We ran GGA-PBEsol on a two-dimensional (2D) nanosheet of Sn3Se4S2 (uniaxially strained in-plane by -1%, normal to a shortest lattice vector) and found that its electron band mass is 0.33 m_0.
We ran GGA-PBE on Li3PS4 (space group I-42m) and found that its unit-cell parameter a is 5.598 Å, its cell length c is 10.23 Å, its volumetric mass density is 1.865 g/cm^3 and its mean NN distance is 2.219 Å.
When La3FeAl2O9 (space group P4/mmm, no. 123) is calculated with GGA-PBEsol, the V/N is 10.8 Å3/atom.
When PtNiCo3 (space group P3m1, no. 156) is calculated with SevenNet-0 (machine-learned potential) (remark: without LO-TO splitting), the top zone-centre optical mode is 280 1/cm.
We ran GGA-PBE on β-GaAlO3 ((010) plane strained biaxially by +2.4%) and found that its V/N is 10.6 Å3/atom.
When hexagonal copper monoselenide (initialized in the P63/mmc phase) is calculated with GGA-PBE, the formation energy per atom is -0.13 eV per atom. Experiment gives CuSe (P63/mmc) a formation enthalpy of -39.6 kJ/mol (at 298 K, by calorimetry).
When ZrGeSi2O8 (space group P3, no. 143) (4 GPa) is calculated with PBE0@PBE, the calculated lowest direct band-gap energy E_dir is 7.405 eV.
When HfSnTe2Se2 (space group C2, no. 5) (uniaxial ε_[100] = +1.5%, ε⊥ = 0) is calculated with HSE06, the calculated VBM–CBM gap is 1.02 eV.
When yttrium niobate (YNbO4) (space group P2/c, no. 13) ((010) plane strained biaxially by -2%) is calculated with RPBE, the strain energy per atom is 9.631 meV/atom and the mean biaxial stress (tension positive) is -6.179 GPa.
When MnFeSb (space group P4/nmm, no. 129) is calculated with GGA-PBE, the DOS near EF (about ±0.4 eV) is 0.831 states/eV per atom and the largest local magnetic moment (spin contribution) is 3.312 μ_B.
When NbTi3O8 (space group C2/m) is calculated with revTPSS, the total magnetic moment per atom is 0.07 Bohr magnetons per atom.
When ordered Ba0.5Sr0.5ZrO3 (space group P4/mmm, no. 123) (+5.4% [100]/[001] shear strain) is calculated with rigid-ion Morse (force field), the strain energy per atom is 10.09 meV/atom and the shearing stress (τ) is 4.114 GPa.
We ran GGA-PBE on Pt5HgP (space group P4/mmm) and found that its V/N is 16.3 Å3/atom.
When Cu3Au5 (space group I4/mmm, no. 139) (-0.8% uniaxial deformation along [110]) is calculated with GGA-PBEsol, the V/N is 15.0 Å3/atom.
We ran GGA-PBE on ordered Ga0.5Al0.5As (space group Pmn21, no. 31) and found that its transverse elastic wave velocity in the polycrystal is 3.050 km s⁻¹ and its Debye temperature from elastic wave velocities is 351.0 K.
We ran GGA-PBE on TlIn (space group Imma, no. 74) and found that its DOS near EF (about ±0.4 eV) is 0.535 states/eV per atom and its total energy with respect to the R-3m-ordered phase is 1.047 meV/atom.
We ran PET-OMat-S (machine-learned potential) on a sheet of In3GaTe4 (+4.5% biaxial strain in its plane) and found that its strain energy per atom is 25.71 meV/atom and its mean in-plane stress (σxx + σyy)/2 (negative in compression) is 2.015 N/m.
When orthorhombic tridymite (SiO2) (space group C2221) (+3% uniaxial strain along [010]) is calculated with GGA-PBEsol, the electron band mass is 0.56 m_0. Experimentally, SiO2 (amorphous) has an electron mass of 0.5 m_e (film, tunnelling effective mass, thermally grown thin oxide, Fowler-Nordheim tunnelling).
When Hg3S2Se (space group Cm, no. 8) is calculated with MACE-MPA-0 (machine-learned potential), the V/N is 28.4 Å3/atom.
We ran GGA-PBE on Na3NbO8 (space group I-42m) (-2% biaxial strain in the (001) plane) and found that its unit-cell parameter a is 6.091 Å, its cell length c is 8.320 Å, its volumetric mass density is 3.119 g/cm^3, its mean NN distance is 1.750 Å, its min. Na–1NN distance is 2.282 Å and its longest Na bond length in the first coordination shell is 2.362 Å.
We ran WC on layered perovskite Sr2MoO4 (+1.2% uniaxial deformation along [110]) and found that its DOS near EF (about ±0.2 eV) is 0.369 states/eV per atom.
When rock-salt ScSb (space group Fm-3m) is calculated with PET-OMat-S (machine-learned potential), the shear modulus (VRH average) is 31.79 GPa, the aggregate Young's modulus Y (VRH) is 81.80 GPa, the c11 is 144.9 GPa, the c12 is 23.28 GPa and the c44 is 19.95 GPa.
When Pb3ZnTe4 (space group R-3m, no. 166) is calculated with GGA-PBEsol, the V/N is 30.5 Å3/atom.
When cesium monosilicide (CsSi) (space group I41/acd, no. 142) ((100) plane strained biaxially by +0.75%) is calculated with MACE-MPA-0 (machine-learned potential), the strain energy per atom is 0.341 meV/atom and the mean biaxial stress (tension positive) is 0.183 GPa.